{"compound": "cryolite-type Na3ScCl6", "method": "r2SCAN+rVV10", "energy of the self-trapped hole level above the valence band maximum [eV]": 2.84, "self-trapping energy of the hole polaron [eV]": 1.02}
{"compound": "Pt8Ge", "space_group": "I4/mmm", "system": "(301) surface", "method": "DFT (r2SCAN)", "E_vac − E_F [eV]": 5.55}
{"compound": "Ni4BP7", "space_group": "#146", "method": "DFT (LDA)", "volume [Å³ per atom]": 12.4}
{"compound": "Ni10Zn8GeAs2", "space_group": "#164", "method": "DFT (r2SCAN)", "ΔE_f [eV atom⁻¹]": -0.21}
{"compound": "CaBe3O4", "space_group": "P-62c", "system": "(0001) surface", "method": "DFT (r2SCAN)", "surface formation energy [J m-2]": 1.00}
{"compound": "calcium magnesium tungsten oxide (CaMgW2O8)", "space_group": "#14", "method": "an estimate of Ce³⁺'s light (PBEsol ΔSCF and a learned potential's force constants, scaled to measurement)", "estimated photon energy of 5d → 4f emission from trivalent cerium [eV]": 3.15}
{"compound": "intermetallic LaNiAl", "space_group": "#189", "method": "DFT (r2SCAN)", "magnetization M [μB per atom]": 0.00}
{"compound": "magnesium cadmium oxide (MgCd2O3)", "space_group": "#36", "method": "DD-RSH-CAM with spin-orbit coupling", "calculated difference between the lowest direct and fundamental band gaps (E_dir − E_g) in DD-RSH-CAM [eV]": 0.00}